Computed values

α-germanium was studied in DFT-r2SCAN, where its atomic volume equals 23 Å^3/atom. When it is measured, the volume is 22.63 Å³/atom (298 K, diffraction).
Within PBE+D3(BJ), Mo2S2SeTe in Pm is found to have an atomic volume of 20 Å^3/atom.
Within DFT-PBE, SnSi2CGe2 in Imm2 is found to have an atomic volume of 20 Å^3/atom.
AlIn2Ga5As8 in Cm was studied in DFT-r2SCAN, where its atomic volume equals 24 Å^3/atom.
CoAgSn2 in Pmn21 was studied in DFT-PBEsol, where its atomic volume equals 18 Å^3/atom.
tetragonal MgZnO2 in #115 was studied in MACE-MPA-0+D3(BJ) (machine-learned potential), where its atomic volume equals 12 Å^3/atom.
tetragonal AuTlSe2 in #119 was studied in DFT-r2SCAN, where its atomic volume equals 26 Å^3/atom.
cubic Pb4TeS3 in #221 was studied in SevenNet-l3i5 (machine-learned potential), where its atomic volume equals 29 Å^3/atom.